Task: estimate the r2SCAN result for the uranium vanadium nitride U$_{2}$VN$_{3}$ (space group Immm).
Answer: formation energy per atom -1.5 eV per atom

Q: What does r2SCAN give for the rubidium palladium phosphide RbPd$_{2}$P$_{2}$ (space group I4/mmm)?
A: The formation energy per atom is -0.5 eV per atom.

Task: estimate the PBEsol result for BaAlBO4 (space group R3).
Answer: formation energy per atom -2.9 eV per atom

Task: estimate the r²SCAN+rVV10 result for WVNF$_{5}$ (space group P4cc).
Answer: formation energy per atom -2.5 eV per atom

Q: What does r²SCAN+rVV10 give for magnesium chloride (space group Pa-3)?
A: The formation energy per atom is -2.1 eV per atom.
Measurements on MgCl2 (R-3m) find a formation enthalpy of -641.7 kJ/mol (298 K, reviewed thermochemical data).

Q: What does r2SCAN give for the Y-Cu-Al compound Y$_{2}$Cu$_{15}$Al$_{2}$ (space group R-3m)?
A: The formation energy per atom is -0.2 eV per atom.

Task: estimate the r²SCAN+rVV10 result for K2NaCuCl6 (space group Fm-3m).
Answer: formation energy per atom -1.6 eV per atom

Task: estimate the r²SCAN+U+rVV10 result for the indium chromium fluoride InCrF$_{3}$ (space group P3$_{1}$21).
Answer: formation energy per atom -2.3 eV per atom

Q: What does r2SCAN give for the Ce-Rh-In compound Ce$_{2}$Rh$_{2}$In (space group P4/mbm)?
A: The formation energy per atom is -0.8 eV per atom.

Q: What does r2SCAN give for the manganese beryllium silicide MnBe$_{4}$Si (space group F-43m)?
A: The formation energy per atom is -0.1 eV per atom.

Q: What does r2SCAN give for the manganese titanium nitride MnTi$_{3}$N$_{3}$ (space group P4/mmm)?
A: The formation energy per atom is -1.6 eV per atom.

Task: estimate the r²SCAN+U result for dolomite-type BaTi(BO3)2 (space group R-3).
Answer: formation energy per atom -3.1 eV per atom

Q: What does r²SCAN+rVV10 give for the cesium barium iodide CsBaI$_{3}$ (space group Cmcm)?
A: The formation energy per atom is -1.9 eV per atom.

Q: What does r²SCAN+rVV10 give for PaCI (space group Pmmn)?
A: The formation energy per atom is -0.8 eV per atom.

Q: What does PBE give for the sodium gold sulfide Na$_{3}$AuS$_{2}$ (space group R-3c)?
A: The formation energy per atom is -0.9 eV per atom.

Task: estimate the r2SCAN result for the thallium tantalum oxide TlTaO$_{3}$ (space group I4$_{1}$md).
Answer: formation energy per atom -2.5 eV per atom

Q: What does r²SCAN+rVV10 give for PrAuSb2 (space group P4/nmm)?
A: The formation energy per atom is -0.8 eV per atom.

Task: estimate the r2SCAN result for the rhodium selenide Rh$_{2}$Se$_{3}$ (space group Pbcn).
Answer: formation energy per atom -0.5 eV per atom

Task: estimate the r2SCAN result for Ta5Si3N (space group P63/mcm).
Answer: formation energy per atom -0.8 eV per atom

Task: estimate the PBE result for the Sr-Hg-Sn compound Sr$_{4}$HgSn$_{2}$ (space group R-3m).
Answer: formation energy per atom -0.6 eV per atom

Task: estimate the r2SCAN result for the cesium cobalt oxide Cs$_{2}$CoO$_{3}$ (space group C2/m).
Answer: formation energy per atom -1.4 eV per atom

Q: What does r2SCAN give for the potassium nickel palladium fluoride K$_{2}$NiPdF$_{6}$ (space group Fm-3m)?
A: The formation energy per atom is -2.4 eV per atom.

Q: What does r2SCAN give for CdAl2SeS3 (space group Pc)?
A: The formation energy per atom is -1.1 eV per atom.

Task: estimate the r²SCAN+rVV10 result for CoK$_{5}$O$_{2}$Se (space group P4/mmm).
Answer: formation energy per atom -1.3 eV per atom

Task: estimate the r²SCAN+D3 result for Li3VO4 (space group Pmn21).
Answer: formation energy per atom -2.6 eV per atom

Task: estimate the r2SCAN result for LiAl2B2 (space group R-3m).
Answer: formation energy per atom -0.1 eV per atom

Task: estimate the r²SCAN+rVV10 result for Cs2SrCaBr6 (space group C2/m).
Answer: formation energy per atom -2.3 eV per atom

Q: What does PBE give for Ca2CdSb2 (space group Pnma)?
A: The formation energy per atom is -0.8 eV per atom.

Task: estimate the r2SCAN result for YFePt2 (space group P63/mmc).
Answer: formation energy per atom -0.8 eV per atom

Task: estimate the r2SCAN result for the barium cadmium sulfide Ba$_{2}$CdS$_{3}$ (space group Pnma).
Answer: formation energy per atom -1.9 eV per atom

Q: What does LDA give for pentaniobium trisilicide (space group I4/mcm)?
A: The formation energy per atom is -0.7 eV per atom.
When it is measured, the formation enthalpy is -451.9 kJ/mol (tetragonal, 298 K).

Task: estimate the r2SCAN result for Li$_{3}$Sb$_{5}$O$_{13}$ (space group R3).
Answer: formation energy per atom -1.7 eV per atom